DFT results

According to TPSS, MgZrIrCo (F-43m) has an average DOS within approximately ±0.2 eV of the Fermi level of 0.329 states/eV per atom and a ⟨vF⟩ of 3.384 10⁵ m/s.
According to optB88-vdW, tetragonal Sr2CuZnO4 (P4/mmm) ((001) biaxial strain, ε = +1%) has an average DOS within approximately ±0.2 eV of the Fermi level of 0.088 states/eV per atom.
At the HSE level, A15 Nb3Rh ((111) biaxial strain, ε = -2%) shows an average DOS within approximately ±0.2 eV of the Fermi level of 0.409 states/eV per atom, an energy difference ΔE with respect to the unstrained lattice of 14.02 meV/atom and an average in-plane stress (tensile positive) of -6.920 GPa.
At the HSE level, TaGeP (P4/nmm) shows an average DOS within approximately ±0.2 eV of the Fermi level of 0.141 states/eV per atom.
According to HSE, orthorhombic Hf2Ta2CN3 (Pmmm) has an average DOS within approximately ±0.2 eV of the Fermi level of 0.282 states/eV per atom.
According to HSE, Ti2AgH2 (I4/mmm) has an average DOS within approximately ±0.2 eV of the Fermi level of 0.411 states/eV per atom.
At the GGA-PBEsol level, trigonal Ta3Ti2CN4 (P3m1) shows an average DOS within approximately ±0.2 eV of the Fermi level of 0.547 states/eV per atom, an electron spin polarization in an energy window around EF of 5.13 %, a G_VRH of 186.5 GPa, an E_Hill of 465.7 GPa, a C11 of 584.1 GPa and a C12 of 179.7 GPa.
According to r²SCAN+SOC, L12 Mn3Ge (Pm-3m) (+2.4% uniaxial strain along [001]) has an average DOS within approximately ±0.2 eV of the Fermi level of 0.649 states/eV per atom, a largest on-site spin moment of 3.211 μ_B and a maximum on-site orbital magnetic moment (absolute value) of 0.004 μ_B. Experimentally, unstrained Mn3Ge (Pm-3m) has an ordered moment of 0.87 μB (powder, for Mn, saturation magnetisation per Mn).
According to LDA, CoPd2Si6 (P-3m1) (on the lattice of CoNi2Si6) has an average DOS within approximately ±0.2 eV of the Fermi level of 0.147 states/eV per atom.
At the OFR2 level, orthorhombic HfTi2NbN4 (Pmm2) shows an average DOS within approximately ±0.2 eV of the Fermi level of 0.441 states/eV per atom.
According to LDA+U+SOC, tetragonal LaMo5 (P4/mmm) has an average DOS within approximately ±0.2 eV of the Fermi level of 1.029 states/eV per atom.
According to AM05, CaAgGa2Si (Imm2) has an average DOS within approximately ±0.2 eV of the Fermi level of 0.207 states/eV per atom.
At the HISS level, V3Cu2 (I4/mmm) (at 9 GPa) shows an average DOS within approximately ±0.2 eV of the Fermi level of 0.464 states/eV per atom.
At the PBEsol+SOC level, CoPt4Ni (P4/mmm) (+2.25% uniaxial strain along [100]) shows an average DOS within approximately ±0.2 eV of the Fermi level of 1.333 states/eV per atom, a largest on-site spin moment of 1.904 μ_B and a maximum on-site orbital magnetic moment (absolute value) of 0.054 μ_B.
At the HISS level, tetragonal ScAg2In4 (P4/mmm) shows an average DOS within approximately ±0.2 eV of the Fermi level of 0.300 states/eV per atom.
According to optB86b-vdW, PtPdGeSi (Pmn21) (on the lattice of PtNiGeSi) has an average DOS within approximately ±0.2 eV of the Fermi level of 0.233 states/eV per atom.
At the TPSS level, L10 VIr (+3.6% shear, axes [110] and [001]) shows an average DOS within approximately ±0.2 eV of the Fermi level of 1.083 states/eV per atom, a ⟨vF⟩ of 4.433 10⁵ m/s, an energy difference ΔE with respect to the unstrained lattice of 9.279 meV/atom and a shear stress σs of 5.986 GPa.
According to optB88-vdW, tetragonal Pd5CdP (P4/mmm) (in the Pd5GaP lattice) has an average DOS within approximately ±0.2 eV of the Fermi level of 0.353 states/eV per atom.
At the HSE level, orthorhombic RuNbCN (Amm2) (in the RuMoCN lattice) shows an average DOS within approximately ±0.2 eV of the Fermi level of 0.388 states/eV per atom.
According to rMS-RPBEl, tetragonal Si7C (P-4m2) (under 10 GPa) has an average DOS within approximately ±0.2 eV of the Fermi level of 0.046 states/eV per atom.
At the GGA-PBEsol level, β-ZrSi (Cmcm) (+2.4% uniaxial strain along [010], other dimensions held) shows an average DOS within approximately ±0.2 eV of the Fermi level of 0.287 states/eV per atom, a ⟨vF⟩ of 5.062 10⁵ m/s, an energy difference ΔE with respect to the unstrained lattice of 10.04 meV/atom and a uniaxial tensile stress (negative in compression) of 7.534 GPa.
According to HSE, hexagonal MgTi2B6 (P6/mmm) (in the MgSc2B6 lattice) has an average DOS within approximately ±0.2 eV of the Fermi level of 0.197 states/eV per atom.
According to SCAN, cubic VRu3 (Pm-3m) has an average DOS within approximately ±0.2 eV of the Fermi level of 1.083 states/eV per atom and a ⟨vF⟩ of 4.642 10⁵ m/s.
At the GGA-PBEsol level, monoclinic CsRbAuF6 (Cm) (remark: doubtful: the average over energy may be far from the value at the Fermi level itself, and can even change the other way) shows an average DOS within approximately ±0.2 eV of the Fermi level of 0.591 states/eV per atom.